First-principles data

According to LDA, Sn2Ga2S5 (P-3m1) has a computed E_gap of 0.00 eV. Experimentally, Sn2Ga2S5 (orthorhombic) has a band gap of 2.14 eV.
At the GW (G₀W₀@PBE) level, rhombohedral LiF2H (#166) (under biaxial strain of -2% in the (0001) plane) shows a computed E_gap of 12.63 eV.
According to GW (G₀W₀@PBE), rhombohedral CdCl2 (#166) (under biaxial strain of +4.5% in the (0001) plane) has a computed E_gap of 4.92 eV. In the lab, unstrained CdCl2 (R-3m) shows a band gap of 6.4 eV (single crystal, near-normal-incidence reflectance).
At the r2SCAN level, rhombohedral RuNiSi4 (#166) (at 3 GPa) shows a computed E_gap of 0.00 eV.
At the HSE06@PBE level, trigonal In2AlN3 (#156) shows a computed E_gap of 1.13 eV.
At the PBEsol level, hexagonal ordered Al0.75In0.25N (#186) shows a computed E_gap of 2.62 eV.
According to PBEsol, orthorhombic MnS (#36) (lattice parameters set to MnSe values) has a computed E_gap of 1.68 eV.
According to LDA, trigonal ordered Na0.5Li2.5Bi (#156) has a computed E_gap of 0.53 eV.
According to HSE06@PBE, α-B6O (+1.6% strain along [1-100], no Poisson relaxation) has a computed E_gap of 2.78 eV.
At the HSE06@PBE level, vacancy-ordered double perovskite K2PtBr6 (Fm-3m) shows a computed E_gap of 2.18 eV.
At the PBEsol+D3(BJ) level, BiSb3SeTe5 (Cm) (-1% biaxial strain in the (001) plane) shows a computed E_gap of 0.16 eV.
According to PBEsol0, SrPbTi2O6 (Cmcm) has a computed E_gap of 3.33 eV. Experimentally, Pb0.5Sr0.5TiO3 (alloy) has an optical gap of 3.55 eV (film).
At the PBE level, rhombohedral LiPF6 (#148) shows a computed E_gap of 7.62 eV.
At the GFN1-xTB (tight binding) level, AlB4As5 (R3m) shows a computed E_gap of 0.00 eV.
According to PBE, cubic LaYOsMg (#216) has a computed E_gap of 0.00 eV.
According to LDA, Al6MoO12 (R-3) has a computed E_gap of 2.39 eV.